tetragonal AlZnSc2 (P4/mmm) by WC -> calculated band gap 0.00 eV
tetragonal W3TaHf4Si4 (I-42m), (001)-plane biaxial strain: -0.75% by MACE-MPA-0 (machine-learned potential) -> total energy per atom referenced to zero strain 2.502 meV/atom, average in-plane stress (tensile positive) -3.132 GPa
tetragonal SnGe5 (P-4m2) by r2SCAN -> heat of formation 0.04 eV per atom
trigonal RhSrKF6 (P312), (11-20)-plane biaxial strain: +0.5% by r2SCAN -> unit cell dimension a 5.856 Å, lattice parameter c 5.070 Å, density 3.810 g/cm^3, mean distance to the closest neighbouring atom 2.105 Å, shortest K–neighbor distance in the first coordination shell 2.508 Å, longest center-to-vertex distance in the K coordination polyhedron 2.512 Å
trigonal SnCd3S2Te2 (P3m1), external pressure of 6 GPa by HSE06 -> calculated band gap 0.72 eV
orthorhombic NiB (Pnma) by PBEsol -> heat of formation -0.30 eV per atom; vs lab value: NiB (Cmcm): formation enthalpy = -46 kJ/mol (quoted from thermochemical reference data)
CaY2AlO (P4/mmm) by SCAN+rVV10 -> volume per atom 21.1 Å3/atom
MgSnO3 (C2/m) by HSE06 -> calculated direct band gap 3.967 eV
monoclinic Zn2Pb2Se3Te (Pm) by r2SCAN (remark: without LO-TO splitting) -> highest phonon wavenumber at q = 0 (without LO–TO splitting) 206 cm⁻¹
tetragonal Mo7Ti (P4/mmm) by HISS+SOC -> N(E) within ~0.2 eV of E_F 0.356 states/eV per atom
rhombohedral InScK2Cl6 (R-3) by LDA (remark: doubtful) -> conduction-band effective mass 1.40 m_e
tetragonal Mg4CsAs3 (P4/mmm) by SCAN+rVV10 -> hole conductivity effective mass (directional harmonic mean) 1.050 m_e